First-principles data

Pb4SnSTe4 (space group R-3m) | r2SCAN (remark: without LO-TO splitting) | highest Γ-point phonon frequency: 184 cm⁻¹
In7PAs6 (space group R3m, No. 160) | r2SCAN (remark: without LO-TO splitting) | highest Γ-point phonon frequency: 316 cm⁻¹
Mg5ZnS2Te4 (space group P3m1, No. 156), (0001) biaxial strain, ε∥ = +2.4%, ε⊥ = 0 | HSE06 (remark: without LO-TO splitting) | highest Γ-point phonon frequency: 361 cm⁻¹
SrAs2O6 (space group C2/m), on the lattice of SrV2O6 | r2SCAN (remark: without LO-TO splitting) | highest Γ-point phonon frequency: 798 cm⁻¹
2H-AuAlO2 (space group P63/mmc) | MACE-MPA-0 (machine-learned potential) (remark: without LO-TO splitting) | highest Γ-point phonon frequency: 648 cm⁻¹
Pb2SnSSe2 (space group P-3m1, No. 164), -1% isotropic strain within the (10-10) plane | r2SCAN (remark: without LO-TO splitting) | highest Γ-point phonon frequency: 206 cm⁻¹
AuHg2GaTe4 (space group I-42m) | WC (remark: without LO-TO splitting) | highest Γ-point phonon frequency: 200 cm⁻¹
CsZn4P2As (space group P4/mmm, No. 123) | HSE06 (remark: without LO-TO splitting) | highest Γ-point phonon frequency: 310 cm⁻¹
NbNi6Si (space group P-6m2, No. 187) | SevenNet-l3i5 (machine-learned potential) (remark: without LO-TO splitting) | highest Γ-point phonon frequency: 309 cm⁻¹
ZrNiCuIn (space group F-43m, No. 216) | r2SCAN (remark: without LO-TO splitting) | highest Γ-point phonon frequency: 199 cm⁻¹
gamma-tellurium(IV) oxide, sheared by +4.5% between the [010] and [001] axes | r2SCAN (remark: without LO-TO splitting) | highest Γ-point phonon frequency: 813 cm⁻¹ [measured: unstrained TeO2 (P43212): highest zone-centre phonon = 786 cm⁻¹ (single crystal, 85 K, Raman scattering)]
4Hb-tantalum disulphide, +1% isotropic strain within the (0001) plane | rVV10 (remark: without LO-TO splitting) | highest Γ-point phonon frequency: 375 cm⁻¹ [measured: unstrained TaS2 (2H, P63/mmc): highest zone-centre phonon = 404 cm⁻¹ (single crystal, 300 K, Raman spectroscopy)]
TiMoSSe3 (space group P3m1), +1.6% biaxial strain in the (0001) plane, other dimensions held | GFN1-xTB (tight binding) (remark: doubtful: it relaxed to a cell whose proportions differ from the given one's by over 8%; without LO-TO splitting) | highest Γ-point phonon frequency: 301 cm⁻¹
LiAuH2 (space group R-3m, No. 166), [11-20] axis strained uniaxially by -3% | PBEsol (remark: without LO-TO splitting) | highest Γ-point phonon frequency: 2000 cm⁻¹
BaPt4Al (space group F-43m, No. 216) | HSE06 (remark: without LO-TO splitting) | highest Γ-point phonon frequency: 213 cm⁻¹
Ti4NbCo (space group P4/mmm, No. 123) | PBEsol (remark: without LO-TO splitting) | highest Γ-point phonon frequency: 303 cm⁻¹